Computed values

hexagonal Ca₆GaN₅ [P6₃/mcm] / r2SCAN+rVV10 / compression modulus: 81 GPa
orthorhombic Lu₂Ni₂GaGe₃ [Amm2] / DFT-r2SCAN / density ρ: 9.27 g/cm^3 / energy relative to competing phases: 10 meV atom⁻¹ / energy of cohesion: 4.72 eV/atom / D(EF): 0.31 per eV per atom
ilmenite-type MnTiO₃, (0001)-oriented surface, on: anion, u: Ti 3.4 / r2SCAN+U with 3.4 eV on Ti / H adsorption energy at an anion site: 0.51 eV
BaYIn2 [P4/mmm] / r2SCAN+rVV10 / density ρ: 6.03 g/cm^3 / energy relative to competing phases: 23 meV atom⁻¹ / energy of cohesion: 3.56 eV/atom / D(EF): 0.61 per eV per atom
trigonal Hf₁₅Ti₁₆CoAl₁₆ [P3̄m1] / DFT-r2SCAN / formation enthalpy: -0.33 eV/atom
monoclinic Ca₁₁Al₁₄O₃₂ [C2] / a hybrid's calculation of manganese's light (HSE06 ΔSCF on r2SCAN+U's structure, scaled to measurement) / emission energy Eem of Mn²⁺: 1.992 eV
NiRh2InB [P4/mmm], (100) surface, sites: 2 / the study of adsorption in the RPA (on RPBE's orbitals and structures) / E(top) − E(best other site) for H in the RPA: 0.35 eV / ΔE_RPA(top − best non-top site) for CO: -0.26 eV
orthorhombic Cd(HF₂)₂ [Fddd] / r2SCAN+rVV10 / compression modulus: 77 GPa
cubic HfRh₃B [Pm3̄m], (110)-oriented surface / DFT-PBEsol / surface formation energy: 2.53 J/m2
CaZrGeO5 [P-1] / DFT-r2SCAN / shear modulus μ: 59 GPa / elastic modulus: 150 GPa
orthorhombic Ta₃GaSi [Pmc2₁] / DFT-r2SCAN / mean specific surface energy of the Wulff polyhedron: 2.46 J/m2 / particle flatness (Wulff model): 1.02 / elongation ratio of the Wulff shape: 1 / degree of sphericity of the equilibrium crystal habit: 0.96 / ΔEf (5 nm particle): -0.208 eV/atom
trigonal GdSnSbO₆ [P312] / DFT-r2SCAN / cell volume per atom: 13.4 A^3/atom